Calculated properties

formula  symmetry  case  functional  remark  result  measured
HfTaC2  P4/mmm  N substituting for C (next to 2 Hf and 4 Ta), 25% N  r2SCAN+rVV10  -  electronic DOS in a window of about ±0.4 eV centered on the Fermi energy 0.272 states/eV per atom  -
AlB<sub>2</sub>  P6/mmm  -  PET-MAD-S 1.6 (machine-learned potential)  -  volume per atom 8 Å3/atom  -
MgCd<sub>2</sub>Zn<sub>3</sub>O<sub>6</sub>  Cm  -  r2SCAN+D3(BJ)-ATM  -  E<sub>form</sub> -1.7 eV per atom  -
GaBP<sub>2</sub>  P-4m2  -  SevenNet-0 (machine-learned potential)  -  bulk modulus B 98 GPa  -
GaAlNAs  P3m1  Cd substituting for Al, under -1% of biaxial strain in the (0001) plane (on the ordered crystal's own axes), 1 in 9  DFT (PBE)  doubtful: it includes the strain energy of another functional's geometry  substitutional energy 2.0 eV  -
HfZrTiN3  Imm2  (010) surface, 6.7 Å film  DFT (PBEsol)  -  electronic DOS in a window of about ±0.2 eV centered on the Fermi energy 0.354 states/eV per atom  -
Mg14ZnAl  Amm2  neutral Mg vacancy (site 5 of 7), 32-atom cell  DFT (PBE)  -  mean outward relaxation of the nearest neighbours around the defect -0.045 angstrom; largest host-atom relaxation distance 0.284 angstrom  -
TaNb<sub>2</sub>V<sub>3</sub>N<sub>6</sub>  Amm2  -  r2SCAN meta-GGA  -  electronic DOS in a window of about ±0.4 eV centered on the Fermi energy 0.255 states/eV per atom; ΔH<sub>mix</sub> relative to TaNb<sub>5</sub>N<sub>6</sub> (P-62m) and TaV<sub>5</sub>N<sub>6</sub> (P-62m) 18.64 meV per atom  -
VNiSi  F-43m  neutral vanadium-site vacancy (v<sub>V</sub>), calculated in a cell of 24 atoms  DFT (PBE)  -  electronic DOS in a window of about ±0.4 eV centered on the Fermi energy 0.652 states/eV per atom; spin polarization near the Fermi level 38.13 %; net spin magnetic moment per cell 2.227 Bohr magnetons; largest atomic spin magnetic moment 0.276 Bohr magnetons  -
Ag  -  thin (0001)-oriented layer, thickness ≈ 10 Å, In substituted for the outermost Ag  RPBE+D3+SOC  doubtful  E<sub>vac</sub> − E<sub>F</sub> 3.7 eV  -
wurtzite CuCl  P63mc  (11-20) surface, 7.6 Å film  DFT (PBE)  -  electron affinity χ 3.6 eV  -
AuAg<sub>3</sub> (11-20) surface  R-3m  slab thickness = 8.6 Å  DFT-LDA  -  E<sub>vac</sub> − E<sub>F</sub> 4.5 eV  -
AuCu2Sn3  C2/m  (110) surface, 8.2 Å film  DFT-LDA  -  E<sub>vac</sub> − E<sub>F</sub> 4.5 eV  -
half-Heusler ScNiSb (110) surface  -  slab thickness = 6.4 Å  r2SCAN meta-GGA  -  E<sub>vac</sub> − E<sub>F</sub> 4.0 eV  -
M'-YTaO<sub>4</sub> (010) surface  -  slab thickness = 16.6 Å  PBE0@PBE  -  theoretical direct band gap 6.889 eV  bulk YTaO4 (C2/c): optical gap = 5.0 eV (single crystal, absorption edge from Tauc plots of polarized transmittance)
MnCoSn<sub>2</sub>O<sub>6</sub>  R3  -  rSCAN  not the ground state  net magnetic moment μ 0.8 μB per atom  -